Computed values

r2SCAN run on Be3Zn2Te5 [Cmc2_1, #36] finished: magnetic moment = 0.00 Bohr magnetons per atom
r2SCAN run on (111) Sn12Ge4Si surface [Fd-3m, #227] finished: ionization potential = 4.68 eV
r2SCAN run on Hf2TiO6 [P212121], (001) surface finished: ionization potential = 7.05 eV
r2SCAN run on (100) PtIrMo2 surface [Pmma, #51] finished: E_vac − E_F = 5.01 eV
r²SCAN+rVV10 run on W2MoTe4 [P-1] finished: formation energy per atom = -0.14 eV atom⁻¹
r²SCAN+rVV10 run on Ga2S3 [Cmc2_1, #36] finished: bulk modulus K = 38 GPa; vs measured: Ga2S3 (Cc): bulk modulus = 49 GPa (powder, high-pressure X-ray diffraction data of Lai et al.)
r2SCAN run on TiZnCs2Te4 [Fddd, #70] finished: density = 4.46 g/cm³, formation energy ΔE_cp relative to the most competing phases = -27 meV/atom, E_coh = 3.11 eV atom⁻¹
an optimally tuned hybrid (PBE-based) run on Na8La10N2S17 [Cm] finished: tuned percentage of short-range HF exchange = 13.2 %, spread of the Wannier function used for tuning = 6.40 Å²
r2SCAN run on Sc4SeS5 [C2/m] finished: V/N = 22.2 Å^3/atom
LDA run on Zr2Sc7NaN10 [R3m, #160] finished: bulk modulus K = 194 GPa
HSE06 run on Zn3N2 [P-3m1] finished: theoretical energy band gap = 0.17 eV; vs measured: Zn3N2 (cubic anti-bixbyite, Ia-3): optical gap = 1.35 eV (film, optical transmittance and reflectance)
r²SCAN+rVV10 run on Al2OTe2 [P-3m1], (0001) surface finished: specific surface energy = 0.11 J m⁻²
r2SCAN run on corundum-type Ta2Mg4O9, neutral missing Ta atom (v_Ta) finished: vacancy-induced change in total magnetic moment = 1 Bohr magnetons
r2SCAN run on CaReO4 [P21/c] finished: formation energy per atom = -2.35 eV atom⁻¹
r2SCAN run on (001) WTa35N18 surface [P1, #1] finished: specific surface energy = 2.88 J m⁻²
r2SCAN run on CuLa4Sb4 [P-4m2, #115] finished: V/N = 31.8 Å^3/atom